Ag2CuZn3 (P-3m1) was studied in r²SCAN, where its volume per atom equals 14.6 A^3/atom.
F17K3Sr5Th (Pm) was studied in r²SCAN, where its volume per atom equals 15.8 A^3/atom.
Ca3GeMg6Si3Sn (P6_3) was studied in r²SCAN, where its volume per atom equals 22.4 A^3/atom.
Within rev-vdW-DF2, Na6PdGe2S8 (P-1) is found to have a volume per atom of 22.6 A^3/atom.
AsLi5Pd4 (P4/m) was studied in r²SCAN, where its volume per atom equals 13.8 A^3/atom.
F3N (R3c) was studied in r²SCAN+rVV10, where its volume per atom equals 13.8 A^3/atom.
Within HSE06, As3PSn2 (Pbam) is found to have a volume per atom of 27.2 A^3/atom.
Within r²SCAN+rVV10, S14Se10Te6W15 (P-6) is found to have a volume per atom of 21.1 A^3/atom.
Mg3O6Te (R3) was studied in r²SCAN, where its volume per atom equals 10.5 A^3/atom.
Within r²SCAN+U+rVV10, Cl14Co7O24Si12 (P-3) is found to have a volume per atom of 16.9 A^3/atom.
Within r²SCAN+rVV10, (NH4)2K10NaZn6RhF28 (P1) is found to have a volume per atom of 12.5 A^3/atom.
Within r²SCAN, Hf2ZrTi2N5 (I4/mmm) is found to have a volume per atom of 11.0 A^3/atom.
Within r²SCAN, O3RaSi (P-1) is found to have a volume per atom of 17.3 A^3/atom.
Within r²SCAN, Al2Se4Si7Zn3 (P-4m2) is found to have a volume per atom of 21.9 A^3/atom.
Ga15Pt6Sc2 (Cmcm) (spin-unpolarized) was studied in r²SCAN, where its volume per atom equals 16.7 A^3/atom.
K2Cr3Hf4Si3O24 (C2) was studied in r²SCAN, where its volume per atom equals 15.9 A^3/atom.
Cu3O6Ti2 (C2/m) was studied in r²SCAN+U, where its volume per atom equals 12.6 A^3/atom.
Within r²SCAN, MgO6SrTe2 (Pnma) is found to have a volume per atom of 14.8 A^3/atom.
Cd5O24Zn19 (Pmm2) was studied in HSE06, where its volume per atom equals 12.7 A^3/atom.
B2S3Si (R-3m) was studied in r²SCAN, where its volume per atom equals 21.6 A^3/atom.
Within r²SCAN+rVV10, Pb4Bi2Te (R-3m) is found to have a volume per atom of 34.2 A^3/atom.
Within HSE06, CdCe2N2Se2 (P4_2/nmc) is found to have a volume per atom of 20.6 A^3/atom.
Within r²SCAN, InPt4SnTh2 (P-3m1) is found to have a volume per atom of 21.6 A^3/atom.
Within r²SCAN+rVV10, CdTe3 (Cc) is found to have a volume per atom of 32.3 A^3/atom.
Be3P2 (P2_13) was studied in r²SCAN+rVV10, where its volume per atom equals 13.3 A^3/atom.
Experimentally, BaHgS2 (Pmc21) has a volume of 27.86 Å³/atom (296 K, diffraction). BaHgS2 (C2/m) was studied in PBEsol, where its volume per atom equals 30.0 A^3/atom.
Within r²SCAN, Ga2InNi3 (P6/mmm) is found to have a volume per atom of 15.0 A^3/atom.
Experimentally, CsCuO (Cmcm) has a volume of 25.60 Å³/atom (diffraction). Within r²SCAN+U, CsCuO (Cmcm) is found to have a volume per atom of 26.0 A^3/atom.
Sc3TiNb4N (P4/mmm) was studied in r²SCAN, where its volume per atom equals 17.7 A^3/atom.
Cr3Mg2Mo3Ni4O24 (Amm2) was studied in r²SCAN, where its volume per atom equals 12.1 A^3/atom.
Within r²SCAN, D03 CoFe3 (Fm-3m) is found to have a volume per atom of 11.4 A^3/atom.
AsCu4IrPt3 (Amm2) was studied in r²SCAN, where its volume per atom equals 14.2 A^3/atom.